With PET-OMAD-S (machine-learned potential), we obtain for δ′-NbN (under 2.5 GPa) a volume per atom of 10 Å³/atom. In experiments on NbN (P63/mmc) at ambient pressure, the volume is 10.55 Å³/atom (diffraction).
With WC, we obtain for monoclinic InGaAl2P3As (space group Cm) a volume per atom of 22 Å³/atom.
With DFT (r2SCAN), we obtain for hexagonal Hf2Zr3NbN6 (space group P-62m) a volume per atom of 12 Å³/atom.
Calculations on trigonal HgGaSeI (space group P3m1) with rVV10 yield a volume per atom of 31 Å³/atom.
With DFT (r2SCAN), we obtain for B3PAsSb (space group P3m1) (+0.8% uniaxial strain along [0001]) a volume per atom of 15 Å³/atom.
With hybrid DFT (HSE06), we obtain for cubic Cu7Si (space group Fm-3m) (uniaxial strain ε = +1% along [110]) a volume per atom of 12 Å³/atom.
Calculations on K2NiF4-type Sr2MnO4 ((100) plane strained biaxially by +2.4%) with DFT (PBEsol) (remark: not the ground state) yield a volume per atom of 13 Å³/atom. Measurements on unstrained Sr2MnO4 (I4/mmm) find a volume of 12.80 Å³/atom (diffraction).
Calculations on orthorhombic Au2GeS3 (space group Cmc21) with DFT (r2SCAN) yield a volume per atom of 25 Å³/atom.